crystal & symmetry & case & method & remark & volume [Å³/atom] & expt. \\
\hline
Cs8AsPI2 & C2/m & - & DFT (PBEsol) & doubtful: it relaxed to a cell whose proportions differ from the given one's by over 8% & 54.7 & - \\
CuAu₃ & P6₃/mmc & - & r2SCAN meta-GGA & - & 16.1 & CuAu3 (Pm-3m): volume = 15.76 Å³/atom (diffraction) \\
Pb₂TlRbCl₆ & R3 & - & r2SCAN meta-GGA & - & 34.2 & - \\
AlNi₂Ta & Fm-3m & (001) biaxial strain, ε = +1% & AM05 & - & 13.0 & - \\
Be4SeTe3 & P-4m2 & at 6 GPa & mBEEF & - & 19.4 & - \\
CaGe₄O₉ & C2 & (010) biaxial strain, ε = -1% & DFT (PBEsol) & - & 12.0 & - \\
MoP & P63/mmc & - & PET-OMat-S (machine-learned potential) & - & 14.5 & MoP (P-6m2): volume = 14.35 Å³/atom (diffraction) \\
SnAg₄Sb & P4/mmm & (110) biaxial strain, ε = +0.5% & r2SCAN+SOC & - & 20.4 & - \\
TaTlK₂Se₄ & I-42m & - & MACE-MPA-0+D3(BJ) (machine-learned potential) & - & 30.1 & - \\
RhTa₂Zr₂ & I4/mmm & - & r2SCAN meta-GGA & - & 18.7 & - \\
Ga₃Sb₂N & Cmc2₁ & - & PET-OMAD-S (machine-learned potential) & - & 21.0 & - \\
Sn₃CaSrO₈ & Cm & - & rigid-ion Morse (force field) & - & 14.5 & - \\